DFT results

GW (G0W0@PBE) run on wurtzite gallium mononitride (P6_3mc), P = 4 GPa finished: calculated band-gap energy = 3.30 eV [experiment: GaN (P63mc) at ambient pressure: band gap 3.44 eV (direct)]
GW (G0W0@PBE) run on zinc blende ZnS (F-43m), sheared by +4.5% between the [001] and [110] axes finished: calculated band-gap energy = 3.23 eV [experiment: unstrained ZnS (cubic, F-43m): band gap 3.8 eV (single crystal)]
HSE06@PBE run on Li3Sb (Fm-3m), +1.6% biaxial strain in the (001) plane, other dimensions held finished: calculated band-gap energy = 1.13 eV [experiment: unstrained Li3Sb (β, Fm-3m): band gap 1.25 eV]
HSE06@PBE run on rhombohedral octalithium plumbate (R-3) finished: calculated band-gap energy = 4.03 eV
PBEsol run on CoAl5 (P2/m) finished: calculated band-gap energy = 0.00 eV
GW (G0W0@PBEsol) run on trigonal ScInAlN3 (P3m1), uniaxial strain ε = +3% along [0001] finished: calculated band-gap energy = 2.70 eV
LDA run on rutile MgF2 (P42/mnm) finished: calculated band-gap energy = 6.83 eV [experiment: band gap 12.4 eV (reflectance)]
GLLB-SC run on tetragonal Ca2ZnN2 (I4/mmm), under biaxial strain of -0.8% in the (001) plane finished: calculated band-gap energy = 2.29 eV [experiment: unstrained Ca2ZnN2 (crystalline Ca2ZnN2, I4/mmm): band gap 1.6 eV (powder)]
HSE06@PBE run on cubic ordered CaSe0.75S0.25 (Pm-3m) finished: calculated band-gap energy = 3.16 eV
HSE06 run on cubic gallium monoarsenide finished: calculated band-gap energy = 1.41 eV [experiment: band gap 1.43 eV (sphalerite, at Γ)]
GW (G0W0@PBE) run on MgCdS2 (P-4m2), +3% biaxial strain in the (001) plane finished: calculated band-gap energy = 3.25 eV
PBEsol run on rutile-type silicon(IV) oxide, P = 8 GPa finished: calculated band-gap energy = 5.78 eV [experiment: SiO2 (P42/mnm) at ambient pressure: optical gap 8.75 eV (single crystal, 290 K, optical absorption threshold)]
r²SCAN run on cubic SrF2 (Fm-3m), -1.5% biaxial strain in the (110) plane finished: calculated band-gap energy = 7.67 eV
GW (G0W0@PBEsol) run on antifluorite dipotassium telluride, +2% biaxial strain parallel to (001), zero out-of-plane strain finished: calculated band-gap energy = 3.54 eV
GFN1-xTB (tight binding) run on 2H-carborundum (P6_3mc), under biaxial strain of +1% in the (0001) plane finished: calculated band-gap energy = 2.79 eV [experiment: unstrained SiC (2H, P63mc): band gap 3.33 eV]
HSE06@PBE run on rhombohedral PbHgO2 (R-3m) finished: calculated band-gap energy = 1.96 eV